First-principles data

Q: What does PBE give for PdCo5 in P-6m2 (biaxial ε_∥ = +1.2%, (11-20) plane)?
A: The N(E) within ~0.2 eV of E_F is 0.969 states/eV per atom, the DOS spin polarization near E_F is -66.26 %, the largest single-site spin moment (m_max) is 1.783 Bohr magnetons, the strain energy per atom is 3.333 meV atom⁻¹ and the mean in-plane stress (negative in compression) is 3.976 GPa.

Q: What does PBEsol give for Ti2Ta2Ru5Al in Amm2 (+2% uniaxial strain along [001], other dimensions held)?
A: The strain energy per atom is 6.524 meV atom⁻¹ and the uniaxial normal stress (compression negative) is 7.452 GPa.

Q: What does HSE06@PBE give for BaSrHf2O6 in P4/mmm (-2% biaxial strain in the (001) plane)?
A: The calculated minimum direct energy gap is 5.630 eV.

Q: What does PBEsol give for antifluorite Li2Se in Fm-3m?
A: The volume is 17.5 Å³/atom.
In the lab, Li2Se (Fm-3m) shows a volume of 18.05 Å³/atom (diffraction).

Q: What does PBE give for Mn8CN in Fm-3m (remark: doubtful)?
A: The net spin moment is 0.12 μB per atom.

Task: estimate the SevenNet-l3i5 (machine-learned potential) result for ZrVSe4 in Pc (remark: doubtful: it relaxed to a cell whose proportions differ from the given one's by over 8%; without LO-TO splitting).
Answer: highest Γ-point phonon frequency 225 cm-1

Q: What does r2SCAN give for zinc-blende AlP in F-43m?
A: The volume is 20.5 Å³/atom.

Task: estimate the EAM (force field) result for Co4AgCu3 in I4/mmm (remark: without LO-TO splitting).
Answer: highest Γ-point phonon frequency 277 cm-1

Task: estimate the PBE result for CdZnTe2 in P3m1.
Answer: harmonic mean of the directional hole effective masses 0.181 mₑ

Q: What does r2SCAN give for Ag?
A: The N(E) within ~0.2 eV of E_F is 0.259 states/eV per atom and the average v_F is 14.68 10⁵ m/s.

Task: estimate the PBE+D3(BJ) result for SrSe in Fm-3m (shear strain of +3.6% between the [001] and [110] directions).
Answer: harmonic mean of the directional hole effective masses 0.430 mₑ

Q: What does PBE give for Ti2NbCN2 in P3m1 (remark: doubtful: it includes the strain energy of another functional's geometry)?
A: The heat of formation is -1.30 eV/atom.

Q: What does MACE-MPA-0 (machine-learned potential) give for MnTaP2 in P-3m1?
A: The heat of formation is -0.68 eV/atom.

Task: estimate the GW (G₀W₀@LDA) result for rock-salt NaBr in Fm-3m.
Answer: calculated band gap E_g 6.52 eV
In the lab, NaBr (Fm-3m) shows a band gap of 7.5 eV (rock-salt, approximate).

Task: estimate the optB88-vdW result for VTaSe4 in Cmmm.
Answer: N(E) within ~0.2 eV of E_F 0.712 states/eV per atom, DOS spin polarization near E_F 71.69 % and largest single-site spin moment (m_max) 1.631 Bohr magnetons

Q: What does TPSS give for PtCu5 in C2/m (-0.5% uniaxial deformation along [001])?
A: The N(E) within ~0.2 eV of E_F is 0.318 states/eV per atom.